* GaNbZr (I4/mmm, tetragonal): GGA-PBEsol near-Fermi-level density of states (DOS, window half-width ≈ 0.2 eV) 0.812 states/eV per atom
* Al2InPAs2 (P3m1, trigonal), Hg at the Al position (HgAl) (site 4 of 4), 1 in 16: HSE calculated largest Eg near the Fermi energy 1.588 eV, calculated E_gap (HOMO-LUMO) 0.000 eV
* ZnLa2Ca (001) surface (Immm, orthorhombic), 18.4 Å film: vdW-DF-cx (remark: doubtful: it includes the strain energy of another functional's geometry) surface energy per unit area 1.21 J/m^2
* V2MoSi (P42/mmc): HSE calculated VBM–CBM gap 0.00 eV
* BiSnSc4N2 (P-6m2, hexagonal), P at the N position (PN), 1 in 8: r2SCAN+D3(BJ) near-Fermi-level density of states (DOS, window half-width ≈ 0.4 eV) 0.424 states/eV per atom
* LaRu2Ga2 (I4/mmm), Pd substituting for Ru, 1 in 10: r²SCAN ΔE_sub -1.50 eV
* Cr2W2CN3 (P-6m2, hexagonal): r2SCAN+rVV10 near-Fermi-level density of states (DOS, window half-width ≈ 0.4 eV) 0.549 states/eV per atom
* TaIr2 (I41/amd), (001) surface, 12.0 Å film: HSE03 work function 5.04 eV
* Mg2Au4AgAl (R-3m), (11-20) surface, 6.8 Å film: PET-MAD-S 1.6 (machine-learned potential) surface energy per unit area 0.96 J/m^2
* Ga3Ti2 (110) surface (P4/m, tetragonal), 8.8 Å film: HSE work function 3.72 eV
* TbB6 (111) surface (Pm-3m, cubic), 7.1 Å film: GGA-PBEsol calculated VBM–CBM gap 0.00 eV
* Au2Cu8Ge (C2/m), (110) surface, 9.6 Å film: MS-B86bl calculated VBM–CBM gap 0.00 eV
* IrFe2 (C2/m, monoclinic): HSE magnetic moment 2.37 μB/atom
* SnCuSbSe3 (010) surface (P2_1/m, monoclinic), 10.0 Å film: HSE calculated minimum direct energy gap 1.051 eV
* full-Heusler TiMn2Ge (Fm-3m), (110) surface, 8.2 Å film: BEEF-vdW (remark: doubtful) work function 4.56 eV
* Ag3Rb3As2 (R-3m, rhombohedral): HSE ΔHf -0.41 eV/atom
* VSnS2Se2 (Pm), sheet, 1 layer: r2SCAN+D3(BJ) calculated VBM–CBM gap 0.00 eV
* Ir2NiCu2Al3 (Cmm2), neutral N interstitial, 32-atom cell: LDA near-Fermi-level density of states (DOS, window half-width ≈ 0.4 eV) 0.503 states/eV per atom
* Ru3VTe6 (R-3, rhombohedral): GGA-PBEsol mean atomic volume 21.7 Å³/atom
* Hg2Cd3STe4 (11-20) surface (R3m, rhombohedral), 6.8 Å film: LDA EA 4.18 eV
* RhTaSi (Pnma, orthorhombic), vanadium at the Ta position, 1 in 8: MACE-MPA-0 (machine-learned potential) ΔE_sub 0.48 eV
* Zr5Te6 (P-3m1), Mg substituting for Zr (site 1 of 4), 1 in 15: r²SCAN cell parameter a 12.00 Å, lattice parameter c 7.012 Å, average bond length at the dopant site (6 nearest neighbors) 2.981 Å, per-atom volume change ΔV/V0 1.064 %
* AuMgCa4 (F-43m, cubic): r²SCAN near-Fermi-level density of states (DOS, window half-width ≈ 0.4 eV) 0.860 states/eV per atom
* Be4CdTe5 (I-4m2), (100) surface, 8.1 Å film: HSE EA 3.26 eV
* Sn3ZrS7Se (Pm, monoclinic): HSE06+D3 (remark: doubtful) harmonic mean of the directional hole effective masses 0.492 m₀
* AgCuLi2Sr2O4 (C2, monoclinic): HSE ρ_calc 4.787 g/cm3, mean distance to the closest neighbouring atom 1.983 Å, cell parameter a 7.700 Å, length of lattice vector b 7.608 Å, lattice parameter c 10.06 Å, ∠(a, c) of the conventional cell 89.89 degrees
* Zn3BPO7 (Cm), Fe substituting for Zn (site 1 of 3), 1 in 12: r²SCAN total spin magnetic moment of the cell 4 μ_B, largest on-site spin moment 3.499 μ_B
* TaScO4 (Pmn2_1, orthorhombic), P at the O position (PO) (site 2 of 4), 1 in 16: GGA-PBEsol total spin magnetic moment of the cell 1 μ_B, largest on-site spin moment 0.471 μ_B
* IrRuSrO6 (P312, trigonal), neutral H in an interstitial position (H_{i}), 27-atom cell: GGA-PBEsol (remark: doubtful: the moment doesn't fit the electron count, so bands are partly filled on this k-mesh) near-Fermi-level density of states (DOS, window half-width ≈ 0.4 eV) 0.584 states/eV per atom, spin polarization P close to the Fermi level 7.77 %, total spin magnetic moment of the cell 3.042 μ_B, largest on-site spin moment 0.696 μ_B
* Cr2WV (110) surface (Fm-3m, cubic), 6.2 Å film: MACE-MPA-0 (machine-learned potential) surface energy per unit area 2.93 J/m^2
* Be16PO15 (Cm, monoclinic): LDA largest on-site spin moment 0.277 μ_B
* HfPbO3 (110) surface (C2/m, monoclinic), 14.9 Å film: HSE calculated minimum direct energy gap 3.717 eV; vs experiment: bulk HfPbO3 (perovskite, Pbam): band gap 3.4 eV (optical measurement)